Simulation summary

We ran HSE06 hybrid DFT on rhombohedral Rb2InBiI6 [No. 146] and found that its elastic constant C13 is 8.75 GPa, its elastic constant C33 is 11.23 GPa, its elastic constant C44 is 6.46 GPa, its Poisson's ratio (Hill average) is 0.333, its longitudinal speed of sound in a polycrystal is 1.965 km/s and its transverse speed of sound in a polycrystal is 0.983 km/s.

When orthorhombic V3PdAu [No. 42] is calculated with HISS, the calculated band gap is 0.00 eV.

When trigonal PdAuIn2 [No. 164] (-1.5% equibiaxial strain in (0001)) is calculated with HSE06 hybrid DFT, the calculated band gap is 0.00 eV.

When Sr2Rh [Fm-3m] is calculated with GGA-PBEsol, the lattice constant a is 7.208 Å, the density is 4.933 g/cm³ and the mean distance to the nearest neighbour is 3.121 Å.

When orthorhombic CuAl2 [No. 63] is calculated with r2SCAN+SOC, the calculated band gap is 0.00 eV. As measured, CuAl2 (CuAl2 type, I4/mcm) has a band gap of 0 eV (a metal, no gap).

When hexagonal Y2Ni2GeSi [No. 187] (using the La2Ni2GeSi cell parameters) is calculated with GGA-PBEsol, the lowest optical phonon at the zone centre (negative if imaginary) is 68.46 cm⁻¹.

When tetragonal GeO2 [No. 141] is calculated with rigid-ion Morse (force field), the volume is 10.2 Å³/atom. Experimentally, GeO2 (P42/mnm) has a volume of 9.20 Å³/atom (diffraction).

We ran rev-vdW-DF2 on monoclinic Lu2TaNbSe8 [No. 5] and found that its density of states within about 0.4 eV of the Fermi level is 0.121 states/eV per atom.

When trigonal InGaP2 [No. 156] (at 0.5 GPa) is calculated with HSE06@PBE, the calculated smallest direct gap is 1.438 eV. In the lab, Ga0.5In0.5P (alloy, F-43m) at ambient pressure shows a band gap of 1.98 eV.

We ran GGA-PBEsol on trigonal Mg3Cd2HgS6 [No. 156] and found that its elastic Debye temperature is 239.6 K.

We ran HSE06 hybrid DFT on tetragonal Cs2PbCl2At2 [No. 139] (+2% uniaxial strain parallel to [110]) and found that its calculated band gap is 3.04 eV.

When tetragonal Mo2RuNi [No. 123] is calculated with GGA-PBEsol, the density of states within about 0.2 eV of the Fermi level is 0.643 states/eV per atom, the mean Fermi velocity is 4.959 10⁵ m/s, the shear modulus (Hill average) is 130.4 GPa, the Young's modulus (Hill average) is 339.7 GPa, the elastic constant C11 is 378.8 GPa and the elastic constant C12 is 264.1 GPa.